First-principles data

Within LDA, a freestanding sheet of 1T-hafnium disulfide (P-3m1) (3 layers) is found to have a calculated band gap E_g of 0.91 eV. As measured, bulk HfS2 (P-3m1) has a band gap of 1.96 eV.
Within HSE06@PBE, a freestanding sheet of BiSbSeTe2 (C2/m) (2 layers) is found to have a calculated band gap E_g of 0.69 eV.
ordered GaP0.5As0.5 (11-20) (P3m1) (7.8 Å film) was studied in LDA, where its calculated band gap E_g equals 1.47 eV. Measurements on bulk GaP0.5As0.5 (alloy, F-43m) find a band gap of 2.0 eV (300 K).
Within HSE06@PBE, TlInS2 (I222) is found to have a calculated band gap E_g of 1.04 eV. Measurements on TlInS2 (layered, C2/c) find a band gap of 2.28 eV (fundamental absorption edge).
sodium carbide (NaC) (I4_1/acd) was studied in PBE0@PBE, where its calculated band gap E_g equals 5.35 eV.
Within r2SCAN, the (0001) surface of BaSr4 (R-3m) (17.2 Å film) is found to have a calculated band gap E_g of 0.00 eV.
CuAu-type NaBi (110) (4.8 Å film) was studied in PBEsol, where its calculated band gap E_g equals 0.00 eV. Experiment gives bulk NaBi (P4/mmm) a band gap of 0 eV (a metal, no gap).
Within LDA, a sheet of Sb4As3Br3 (C2/m) (1 layer) is found to have a calculated band gap E_g of 0.00 eV.
tungstenite (tungsten disulfide) (P6_3/mmc) was studied in HSE06@PBE, where its calculated band gap E_g equals 1.47 eV. Experiment gives WS2 (P63/mmc) a band gap of 1.3 eV (single crystal, p-type).
Within PBEsol, the (100) surface of Al5PAs4 (I-4) (4.5 Å film) is found to have a calculated band gap E_g of 0.72 eV.
Within GW (G₀W₀@PBE), Ga2BAl3N6 (P31m) is found to have a calculated band gap E_g of 4.84 eV.
Sn2Pb3Si3 (Pm) was studied in HSE06, where its calculated band gap E_g equals 0.00 eV.
Sn2SbCl (11-20) (R-3m) (4.5 Å film) was studied in WC, where its calculated band gap E_g equals 0.20 eV.
B27 titanium monosilicide (010) (11.0 Å film) was studied in WC, where its calculated band gap E_g equals 0.00 eV. Measurements on bulk TiSi (Pnma) find a band gap of 0 eV (metallic, no gap).
Within WC, the (10-10) surface of wurtzite ZnS (P63mc) (13.1 Å film) is found to have a calculated band gap E_g of 2.22 eV. In experiments on bulk ZnS (2H, P63mc), the band gap is 3.91 eV (2 K, gap at Gamma).
ZrPtSi (F-43m) was studied in LDA, where its calculated band gap E_g equals 1.40 eV.